crystal	symmetry	functional	result	expt.
C4H10Cl4MoO2	Cc, #9	hybrid DFT (HSE06)	theoretical band gap 1.7 eV	-
Fe4Hf3Nb	P4/mmm, #123	DFT (r2SCAN)	plasma frequency 3.29 eV; rms Fermi velocity 3.55 ×10⁵ m/s; resistivity times mean free path 17.6 ×10⁻¹⁶ Ω m²; lowest plasma frequency 3.23 eV; highest plasma frequency 3.31 eV; resistivity times mean free path along best axis 17.3 ×10⁻¹⁶ Ω m²	-
BaFN2	Pmmn, #59	hybrid DFT (HSE06)	sizes of the largest moments within atomic spheres (N) 0.16 μB	-
Ba2O6TcTh	Fm-3m, #225	DFT (r2SCAN)	mean electron mass 0.96 m_e	-
SbSc2Se	R-3m, #166	DFT (r2SCAN)	resistivity times mean free path along worst axis 17.3 ×10⁻¹⁶ Ω m²	-
La6Ag2Zn	P-3m1	DFT (r2SCAN)	mean Bader basin volume (La) 29.7 Å³; mean Bader basin volume (Ag) 33.7 Å³; mean Bader basin volume (Zn) 29.0 Å³	-
PdPtTe3	R-3	r2SCAN+rVV10	states at Fermi level with spin-orbit coupling 0.45 per eV per atom	-
Br10K4ORu2	I4/mmm, #139	r2SCAN+rVV10	nearest neighbours (Ru–O) 1.79 Å; nearest neighbours (Ru–Br) 2.49 Å; nearest neighbours (K–Br) 3.29 Å	-
BiCaO3	P21/c, #14	DFT (r2SCAN)	nearest neighbours (Bi–O) 2.10 Å; nearest neighbours (Ca–O) 2.33 Å	-
TiNb2O7 (titanium niobate)	Cm, #8	r2SCAN shifted to the HSE06 gap	refractive index at long wavelengths 2.19; electronic permittivity 4.80; refractive index at 589 nm 2.27; birefringence at long wavelengths 0.039; birefringence at 589 nm 0.043; Abbe number 21	TiNb2O7 (alloy, C2/m): refractive index = 2.37 (at 589 nm, spectroscopic ellipsometry)
I12La6NaOs	R-3, #148	hybrid DFT (HSE06)	sizes of the largest moments within atomic spheres (Os) 0.19 μB; sizes of the largest moments within atomic spheres (La) 0.14 μB	-
LaSe8Y6	Fm-3m, #225	r2SCAN+rVV10	mean interband ε2 from 800 to 2500 nm 5.4	-
SbTi5	P-62m, #189	DFT (r2SCAN)	mean Bader charge (Ti) 0.35 e; mean Bader charge (Sb) -1.75 e	-
FrPbSb	C2/m	hybrid DFT (HSE06)	theoretical band gap with spin-orbit coupling 0.00 eV	-
C12H34Gd2N2O26P4	P-1, #2	r2SCAN+rVV10	electrons per atom (filled shells, Gd 4f) 7.0; band centre from the valence band top (filled shells, Gd 4f) -2.16 eV; electrons per atom (filled shells, C 2p) 2.7; band centre from the valence band top (filled shells, C 2p) -4.87 eV; electrons per atom (filled shells, P 3p) 1.3; band centre from the valence band top (filled shells, P 3p) -5.11 eV	-
K3Mn2O8	R-3m, #166	r2SCAN+U	volume 15 Å³/atom	-
Fe7Ti5O18	P1	r2SCAN+U shifted to the HSE06 gap	refractive index at 589 nm (at 42° from c) 2.36; refractive index at 589 nm (at 42° from a) 2.49; refractive index at 589 nm (at 49° from b) 2.57	-
Mg4Mo2O9	C2/c	r2SCAN+U	nearest neighbours (Mo–O) 1.82 Å; nearest neighbours (Mg–O) 2.01 Å	-
Ba2PPd8	Amm2, #38	DFT (r2SCAN)	nearest neighbours (Pd–P) 2.28 Å; nearest neighbours (Pd–Pd) 2.69 Å; nearest neighbours (Ba–Pd) 3.10 Å	-
Zn2BrCl3	Pmm2	r2SCAN+rVV10	shear modulus 10.6 GPa; Young's modulus 27.2 GPa; Poisson ratio 0.28; density 3.56 g/cm³; hydrostatic bulk modulus 18.8 GPa; universal anisotropy index 2.9	-
CrMoRh6	P4/mmm, #123	DFT (r2SCAN)	quadrupole coupling size (Cr) 0.400 MHz; highest NQR line (Cr) 0.200 MHz	-
BiPd5Sn	P4/mmm, #123	DFT (r2SCAN)	states at Fermi level with spin-orbit coupling 0.31 per eV per atom	-
Al3O7SrYb	Cmm2, #35	DFT (r2SCAN)	mean Bader basin volume (Sr) 16.9 Å³; mean Bader basin volume (Yb) 13.0 Å³; mean Bader basin volume (Al) 3.5 Å³; mean Bader basin volume (O) 16.2 Å³	-
C13H9ClO4	P21, #4	r2SCAN+rVV10	mean Bader charge (C) 0.32 e; mean Bader charge (H) 0.08 e; mean Bader charge (O) -1.18 e; mean Bader charge (Cl) -0.18 e	-